Calculated properties

Formula	Space group	Case	experiment	Theory	Result
Tl4Nb4O13	F-43m	(110) surface	-	r2SCAN meta-GGA	surface energy 0.71 J/m²
tetragonal double perovskite barium yttrium tantalate	-	-	Ba2YTaO6 (Fm-3m): band gap 4.6 eV (powder, diffuse reflectance)	HSE06 hybrid DFT	calculated band gap 5.11 eV